| Formula | Space group | Case | Functional | Remark | Result | expt. |
|---|---|---|---|---|---|---|
| (001) NbNi3 surface | #59 | 13.5 Å film | DFT-PBEsol | - | computed bandgap energy 0.00 eV | - |
| Y3CuSiSe7 | #173 | I dopant on a Se site (I_{Se}) (site 2 of 3), 1 in 14 | DFT-HSE06 | - | computed largest energy gap near the Fermi level 2.336 eV; computed occupied-unoccupied gap 0.000 eV | - |
| (001) MgH2OCl2 surface | #62 | 11.3 Å film | v2-sregTM | - | ionization potential 5.53 eV | - |
| CuBiIn4Se8 | R3m | neutral Se vacancy (next to 1 Cu and 3 In), 28-atom cell, from the pure elements | SevenNet-l3i5+D3(BJ) (machine-learned potential) | - | defect formation energy 1.73 eV | - |
| (110) Zr3RuO surface | #63 | 9.4 Å film | DFT-PBEsol | - | vacuum work function 3.32 eV | - |
| Ni2Cu7 | #162 | neutral Cu vacancy defect (Vac_{Cu}) (next to 10 Cu and 2 Ni), 27-atom cell, Ni-rich | SevenNet-l3i5 (machine-learned potential) | - | defect formation energy 0.98 eV | - |
| CsLaSTe | #160 | neutral Cs vacancy defect (Vac_{Cs}), 28-atom cell | DFT-r2SCAN | - | mean radial displacement of the defect's first coordination shell (positive outward) 0.029 angstrom; largest atomic shift in the host crystal 0.133 angstrom | - |
| Pb7SSe5Te | #8 | neutral Pb vacancy defect (Vac_{Pb}) (site 5 of 7), 42-atom cell | DFT-r2SCAN | - | mean radial displacement of the defect's first coordination shell (positive outward) 0.087 angstrom; largest atomic shift in the host crystal 0.134 angstrom | - |
| Cs2K2CdAs2 | #166 | - | DFT (LDA) | - | E_f -0.43 eV atom⁻¹ | - |
| NbRhNi4 | #216 | - | DFT-PBEsol | - | electronic density of states near the Fermi level (within about 0.4 eV) 1.185 states/eV per atom | - |
| (110) PtAgCu2 surface | #123 | 7.9 Å film | DFT (LDA) | - | computed bandgap energy 0.00 eV | - |
| RbMnCl2Br | #140 | - | DFT-r2SCAN | - | computed largest energy gap near the Fermi level 3.620 eV; computed occupied-unoccupied gap 3.620 eV | - |
| Cd2Zn2Hg2S3Se3 | #8 | - | PET-MAD-S 1.6 (machine-learned potential) | - | speed of sound (shear waves, polycrystal) 1.770 km s⁻¹; Debye temperature from elastic constants 202.0 K | - |
| YSc3Al4N8 | Cm | - | DFT-PBEsol | - | E_f -1.52 eV atom⁻¹ | - |
| Sb3AsS6 | P21/m | - | HSEsol | - | computed bandgap energy 0.67 eV | - |
| SrAgZnSi2 | #119 | - | DFT-PBEsol | - | electronic density of states near the Fermi level (within about 0.2 eV) 0.232 states/eV per atom; VRH shear modulus G 52.29 GPa; modulus of elasticity (Hill average) 128.6 GPa; single-crystal elastic constant C11 143.2 GPa; single-crystal elastic constant C12 35.13 GPa; single-crystal elastic constant C13 50.79 GPa | - |
| (100) CsCuBr3 surface | #139 | 11.0 Å film | DFT-HSE06 | - | conduction band minimum below the vacuum level 5.91 eV | - |
| K2N2Cl | - | (010)-oriented slab, about 8 Å thick (on the ordered crystal's own axes) | DFT-PBEsol | - | vacuum work function 1.70 eV | - |
| HfRhNi2 | P4/mmm | Co substituting for Rh, 1 in 8 | DFT-r2SCAN | - | electronic density of states near the Fermi level (within about 0.4 eV) 0.514 states/eV per atom; electron spin polarization in an energy window around E_F -52.09 %; total spin moment m_s of the cell 5.454 μB; maximum spin magnetic moment on a single atom 1.391 μB | - |
| Nb5Mo3 | #123 | neutral interstitial C (C_{i}), 32-atom cell, Nb-rich | DFT-HSE06 | doubtful: it includes the strain energy of another functional's geometry | defect formation energy -0.17 eV | - |
| (101) Sc2RuZn2 surface | #139 | 12.6 Å film | SG4 | doubtful | electronic density of states near the Fermi level (within about 0.2 eV) 0.453 states/eV per atom | - |
| Ca2CdAs2 | Cmc21 | - | DFT-r2SCAN | - | mean atomic volume 25.5 Å³ per atom | volume = 25.44 Å³/atom (296 K, diffraction) |
| (001) Au6Ag5Ge surface | #71 | 6.1 Å film | SG4 | - | electronic density of states near the Fermi level (within about 0.2 eV) 0.324 states/eV per atom | - |
| MgHgZn2S4 | Cm | - | SevenNet-l3i5 (machine-learned potential) | - | mean atomic volume 22.5 Å³ per atom | - |
| Pd2Au3AgIn3 | #189 | - | vdW-DF-C09 | - | electronic density of states near the Fermi level (within about 0.4 eV) 0.356 states/eV per atom | - |
| chalcopyrite AgAlTe2 | - | Ga dopant on an Al site (Ga_{Al}), 1 in 8 | PET-OMat-S (machine-learned potential) | - | substitution energy 0.31 eV | - |
| UCuPO | P4/nmm | (100) surface, 3.7 Å film | DFT-PBEsol | - | mean nearest-neighbour distance 2.240 angstrom; separation of the film's two opposite outermost atomic planes 2.245 angstrom; min. internuclear distance 2.213 angstrom | - |
| Na2NiH4 | I4/mmm | Pd substituting for Ni, 1 in 9 | rMS-RPBEl | doubtful: it includes the strain energy of another functional's geometry | substitution energy -0.41 eV | - |
| ordered W0.8Mo0.2S1.4Se0.6 | #8 | neutral antisite Mo on the W sublattice (Mo_{W}) (site 2 of 4), 30-atom cell, from the pure elements | DFT-HSE06 | doubtful: it includes the strain energy of another functional's geometry | defect formation energy -0.32 eV | - |
| ordered Sn0.25Ge0.125Si0.625 | #156 | neutral antisite Si on the Ge sublattice (Si_{Ge}) (site 2 of 2), 64-atom cell, from the pure elements | DFT (LDA) | doubtful: it includes the strain energy of another functional's geometry | defect formation energy 0.08 eV | - |
| Bi3TeS2 | #164 | - | r²SCAN+D3(BJ) | - | unit-cell parameter a 4.193 angstrom; c 23.62 angstrom | - |
| In5GaP4Sb2 | #6 | Al dopant on an In site (Al_{In}) (site 1 of 5), 1 in 10 | DFT-r2SCAN | - | computed occupied-unoccupied gap 0.081 eV | - |